Computed values

According to HSE06, Ti₂Pd₂AlSb [Ama2] (pressurized to 2.5 GPa) has a length of lattice vector a of 8.487 angstrom, a length of lattice vector b of 8.517 angstrom, a c-axis length of 12.03 angstrom, a calculated density of 6.988 g cm⁻³, a nearest-neighbor distance averaged over all atoms of 2.550 angstrom and an average Al-site bond length (4 nearest neighbors) of 2.571 angstrom.
At the r²SCAN level, SrCaN4 [C2] (at 4 GPa) shows a length of lattice vector a of 6.339 angstrom, a length of lattice vector b of 3.970 angstrom, a c-axis length of 6.562 angstrom, a calculated density of 3.810 g cm⁻³, a nearest-neighbor distance averaged over all atoms of 1.607 angstrom and a minimum first-shell coordination distance d_min of N of 1.234 angstrom.
At the r2SCAN+rVV10 level, C₁₀H₂₄N₂NiO₆ [C2] (pressurized to 2 GPa) shows a length of lattice vector a of 9.313 angstrom, a length of lattice vector b of 5.904 angstrom, a c-axis length of 12.52 angstrom, a calculated density of 1.675 g cm⁻³, a nearest-neighbor distance averaged over all atoms of 1.111 angstrom and a minimum first-shell coordination distance d_min of Ni of 2.025 angstrom. In the lab, C10H24N2NiO6 (C2) shows a = 9.85, b = 6.428, c = 13.097 Å (single crystal, 150 K, single-crystal X-ray diffraction, on the paper's own axes).
According to r²SCAN, Cu₂Ti₃O₈ [C2/m] has a length of lattice vector a of 9.660 angstrom, a length of lattice vector b of 5.807 angstrom, a c-axis length of 5.123 angstrom, a calculated density of 4.674 g cm⁻³, a nearest-neighbor distance averaged over all atoms of 1.935 angstrom and a lattice parameter β (conventional cell) of 99.66 deg.
According to r²SCAN, Ge7S2SeTe4 [R3m] (+1.6% biaxial strain in the (0001) plane) has a length of lattice vector a of 4.102 angstrom, a c-axis length of 73.55 angstrom, a calculated density of 5.402 g cm⁻³, a nearest-neighbor distance averaged over all atoms of 2.728 angstrom, a minimum first-shell coordination distance d_min of Ge of 2.603 angstrom and a d_max from Ge to its first coordination shell of 3.258 angstrom.
At the r²SCAN level, Hf₃Ni₄Si₄ [Immm] shows a length of lattice vector a of 3.823 angstrom, a length of lattice vector b of 6.324 angstrom, a c-axis length of 12.56 angstrom, a calculated density of 9.654 g cm⁻³ and a nearest-neighbor distance averaged over all atoms of 2.435 angstrom.
At the HSE06 level, CuGaSi₂O₆ [R3] (ε_biax = -1% in the (0001) plane) shows a length of lattice vector a of 4.697 angstrom, a c-axis length of 13.75 angstrom, a calculated density of 5.413 g cm⁻³, a nearest-neighbor distance averaged over all atoms of 1.796 angstrom, a minimum first-shell coordination distance d_min of Ga of 1.933 angstrom and a d_max from Ga to its first coordination shell of 2.132 angstrom.
At the r²SCAN level, In₃Al₂BP₆ [P3m1] shows a length of lattice vector a of 3.926 angstrom, a c-axis length of 19.42 angstrom, a calculated density of 3.811 g cm⁻³, a nearest-neighbor distance averaged over all atoms of 2.329 angstrom, a minimum first-shell coordination distance d_min of B of 1.938 angstrom and a d_max from B to its first coordination shell of 1.938 angstrom.
At the PBEsol level, UIr₂Ge₂ [I4/mmm] (remark: not the ground state) shows a length of lattice vector a of 4.063 angstrom, a c-axis length of 10.33 angstrom, a calculated density of 14.94 g cm⁻³, a nearest-neighbor distance averaged over all atoms of 2.571 angstrom, a minimum first-shell coordination distance d_min of Ge of 2.417 angstrom and a d_max from Ge to its first coordination shell of 2.453 angstrom.
According to r²SCAN, Ti₅MoCo₄ [P4/mmm] has a length of lattice vector a of 3.031 angstrom, a c-axis length of 14.66 angstrom, a calculated density of 7.038 g cm⁻³, a nearest-neighbor distance averaged over all atoms of 2.578 angstrom, a minimum first-shell coordination distance d_min of Ti of 2.535 angstrom and a d_max from Ti to its first coordination shell of 3.138 angstrom.
According to PBEsol, CrFeNi₆ [P4/mmm] has a length of lattice vector a of 3.488 angstrom, a c-axis length of 6.981 angstrom, a calculated density of 8.994 g cm⁻³ and a nearest-neighbor distance averaged over all atoms of 2.465 angstrom.
At the PBEsol level, UCu₂Sn₂ [P4/nmm] shows a length of lattice vector a of 4.340 angstrom, a c-axis length of 10.39 angstrom, a calculated density of 10.22 g cm⁻³ and a nearest-neighbor distance averaged over all atoms of 2.659 angstrom.